We ran HSE06 on SrHfO3 [No. 63] ((001) biaxial strain, ε∥ = +3%, ε⊥ = 0) and found that its theoretical minimum vertical band gap is 4.767 eV. When SrHfO3 (Pnma) is measured, the band gap is 6.1 eV (film, spectroscopic ellipsometry). When CdSnP2 chalcopyrite is calculated with rSCAN, the theoretical minimum vertical band gap is 0.781 eV. Experiment gives CdSnP2 (I-42d) a band gap of 1.16 eV (300 K, reflectance spectra). We ran HSE06 on GaAlNP [No. 9] and found that its theoretical minimum vertical band gap is 2.516 eV. When SnHfSi2O8 [No. 35] is calculated with HSE06, the theoretical minimum vertical band gap is 4.675 eV, the hole effective mass (harmonic mean over directions) is 1.779 m_0, the VRH shear modulus G is 143.6 GPa, the polycrystalline Young's modulus (Hill) is 360.9 GPa, the polycrystalline Poisson's ratio ν (Hill average) is 0.257 and the polycrystalline longitudinal sound velocity is 8.081 km/s. We ran DD-RSH-CAM on AgHBrI [Pm] and found that its theoretical minimum vertical band gap is 4.114 eV. When CaBe2PAs [No. 107] is calculated with TM, the theoretical minimum vertical band gap is 0.673 eV. When HfGeO4 [No. 31] is calculated with HISS+SOC, the theoretical minimum vertical band gap is 4.995 eV. When C2BiO3 [No. 12] (-2.4% isotropic strain within the (100) plane) is calculated with TPSSh, the theoretical minimum vertical band gap is 3.433 eV. When InMoO4F [No. 12] (under uniaxial strain of +3% in the [001] direction, other dimensions fixed) is calculated with HSE06, the theoretical minimum vertical band gap is 5.536 eV. We ran WC on CaAg2GeS4 [No. 23] (remark: doubtful: the gap is so narrow that the bands may be crossed or inverted) and found that its theoretical minimum vertical band gap is 0.528 eV. When Ba6S5Te [No. 12] is calculated with evGW@r²SCAN, the theoretical minimum vertical band gap is 3.750 eV. When Al3NP2 [No. 156] (20 GPa) is calculated with B3PW91, the theoretical minimum vertical band gap is 1.464 eV. When Cd3Be2Se2Te3 [No. 160] is calculated with HSE06, the theoretical minimum vertical band gap is 1.289 eV. We ran HSE06 on ordered Cd0.4Hg0.6S0.2Se0.8 [No. 160] and found that its theoretical minimum vertical band gap is 0.400 eV. We ran PBE0+SOC on β-TaNO [P21/c] and found that its theoretical minimum vertical band gap is 4.083 eV. As measured, it has a smallest direct gap of 2.67 eV (powder, optical). We ran HSE06+D3(BJ) on SnPtS2Te2 [No. 10] and found that its theoretical minimum vertical band gap is 0.361 eV, its VRH shear modulus G is 26.49 GPa, its polycrystalline Young's modulus (Hill) is 66.66 GPa, its polycrystalline Poisson's ratio ν (Hill average) is 0.258, its polycrystalline longitudinal sound velocity is 3.321 km/s and its S-wave velocity of the polycrystalline material is 1.896 km/s.